Computed values

At the PBE level, SrZrFe4 in F-43m, cubic (pressurized to 8 GPa) shows a largest spin moment on one atom of 2.055 μB.
According to PBE+U, Li2Ag4CoO4 in P42/nmc, tetragonal has a largest spin moment on one atom of 2.710 μB.
According to PBEsol0, LaNdO3 in P3m1, trigonal has a largest spin moment on one atom of 2.818 μB.
At the LDA level, VSnS4 in P-3m1, trigonal (ε_[1-100] = -1%, uniaxial) shows a largest spin moment on one atom of 1.226 μB, an energy relative to the unstrained cell of 0.631 meV/atom and a uniaxial stress, positive in tension of -1.294 GPa.
According to r2SCAN, Cu6FeO4 in P42/nmc has a largest spin moment on one atom of 3.580 μB.
At the WC level, LiFeBiNbO6 in Pm, monoclinic shows a largest spin moment on one atom of 3.982 μB.
At the r2SCAN level, CsK2Cr2F9 in P-62c shows a largest spin moment on one atom of 2.840 μB.
At the r2SCAN level, La3V5SiO14 in P1 shows a largest spin moment on one atom of 1.890 μB.
At the AM05 level, B2 MnAu (biaxially strained by -3% in the (111) plane) (remark: doubtful: differences from other cells or methods may come from unequal k-meshes, smearings or other settings) shows a largest spin moment on one atom of 3.795 μB. As measured, unstrained MnAu (phase not stated) has an ordered moment of 4.6 μB (for Mn, neutron diffraction).
According to PBE, Cr8PdGe2Sb4 in I-42m, tetragonal has a largest spin moment on one atom of 1.530 μB.
According to HSE06, K2OsH5Br in I4mm, tetragonal (remark: not the ground state) has a largest spin moment on one atom of 1.321 μB.
At the PBE level, Sc2Fe3Si in P63/mmc, hexagonal shows a largest spin moment on one atom of 1.600 μB.
At the PBE level, Lu2MnFe3 in P3m1, trigonal shows a largest spin moment on one atom of 2.080 μB.
According to HSE06, manganese disulfide in Fd-3m, cubic (AFM stacking of FM (001) layers) has a largest spin moment on one atom of 3.208 μB. Measurements on MnS2 (pyrite, Pa-3) find an ordered moment of 5 μB (for Mn).
According to PBEsol+U, CoPtF4 in Cmmm, orthorhombic (remark: doubtful: the run may have ended in a false, metastable or unconverged electronic or spin state) has a largest spin moment on one atom of 2.689 μB.
According to PBEsol, lithium manganese phosphate in I-4, tetragonal (at the lattice parameters of LiCoPO4) (remark: doubtful) has a largest spin moment on one atom of 4.412 μB. In experiments on unstrained LiMnPO4 (olivine, Pnma), the ordered moment is 4.29 μB (for Mn).